With BEEF-vdW, we obtain for theta-Al2Cu [I4/mcm] a DOS within ~0.2 eV of E_F of 0.339 states/eV per atom.

With SevenNet-l3i5 (machine-learned potential), we obtain for KScBi₂O₆ [R3] (R3 order with 50% unlike pairs) a relative energy vs. the R3 ordering with 100% heteroatomic pairs of 3.864 meV atom⁻¹.

With HSE, we obtain for ordered SrTa₀.₅Nb₀.₅NO₂ [P4cc] (at 2.5 GPa) a volumetric strain of -1.862 %.

Calculations on RbUO₃Cl [P2₁/m] (+1% uniaxial strain along [100]) with r²SCAN yield a volume per atom of 21.3 Å^3/atom. In the lab, unstrained RbUO3Cl (P21/m) shows a volume of 20.88 Å³/atom (296 K, diffraction).

With GGA-PBEsol, we obtain for V₄Mo₃Rh [P4/mmm] a volume per atom of 13.9 Å^3/atom.

Calculations on Ag₃SO₄F [P-43m] (-1.2% biaxial strain in the (001) plane) with HLE17 yield a m_e* of 0.51 m_0.

With HSE, we obtain for Ba₂ScAuS₆ [Fm-3m] (remark: doubtful: it includes the strain energy of another functional's geometry) an enthalpy of formation of -1.13 eV atom⁻¹.

Calculations on ordered NaSi₀.₇₅Ge₀.₂₅ [Pmm2] with PET-OMAD-S (machine-learned potential) yield a volume per atom of 23.6 Å^3/atom.

With HSE12s, we obtain for SmLa₂O₄Cl [P4/mmm] a calculated bandgap of 0.00 eV.

With SG4, we obtain for In₅Ga₂As₇ [R3m] a C44 of 24.12 GPa, a ν_H of 0.299, a hardness (Vickers, empirical estimate) of 4.125 GPa, a v_L (polycrystal) of 4.152 km/s, a v_t (polycrystal) of 2.223 km/s and an elastic Debye temperature θ_D of 247.7 K.

Calculations on MnCo5 [Cmmm] with WC yield a DOS within ~0.2 eV of E_F of 1.570 states/eV per atom, a spin polarisation near the Fermi level of -0.32 % and a largest single-site spin moment (m_max) of 2.163 Bohr magnetons.

With r²SCAN, we obtain for WMo₂Si₂C₅ [P3m1] a lattice constant a of 3.114 angstrom, a cell parameter along the c axis of 14.05 angstrom, a mass per unit volume of 6.921 g/cm3 and an average nearest-neighbor distance of 1.934 angstrom.

Calculations on LaCeCu₂Ge₂ [P-6m2] (on the lattice of LaCeCu2Si2) with HSE yield a net spin moment of 0.17 μ_B/atom.

With HSE, we obtain for ordered Cd₀.₅Zn₀.₅S₀.₂₅Se₀.₇₅ [R3m] a calculated bandgap of 1.62 eV.

Calculations on ordered Cs₀.₂₅Rb₀.₂₅K₀.₅CaBi [I4mm] with SevenNet-l3i5 (machine-learned potential) yield an enthalpy of formation of -0.70 eV atom⁻¹.

With PET-MAD-S 1.6 (machine-learned potential), we obtain for HfTaNb₄B₈ [C2/m] a volume per atom of 10.6 Å^3/atom.

With GGA-PBEsol, we obtain for ordered Hf₀.₅Zr₀.₅O₂ [Cmmm] (+2.25% shear strain between [100] and [001]) (remark: doubtful) a m_e* of 0.83 m_0.

With r²SCAN, we obtain for K₃MoO₄ [I-43m] a net spin moment of 0.12 μ_B/atom.

With GGA-PBEsol, we obtain for PuGe [Pnma] (+1.5% biaxial strain in the (100) plane, other dimensions held) a net spin moment of 2.92 μ_B/atom.

Calculations on NaClF [I4/mmm] with r²SCAN yield an enthalpy of formation of -1.95 eV atom⁻¹.

Calculations on MgCdHfO₄ [Imma] with MACE-MPA-0 (machine-learned potential) yield a lowest zone-centre optic mode frequency (negative when imaginary) of 79.27 cm⁻¹.

With HSE, we obtain for MnRu3Ga4 [P4/mmm] a calculated bandgap of 0.00 eV.

With HISS, we obtain for C₁₁H₁₇NSe₃ [P1] a m_e* of 3.32 m_0.

With GGA-PBEsol, we obtain for MgRhCo₂C [P4/mmm] (+0.75% biaxial strain in the (001) plane) an energy difference ΔE with respect to the unstrained lattice of 1.777 meV atom⁻¹ and a direction-averaged in-plane stress σ_ip (positive for tension) of 3.440 GPa.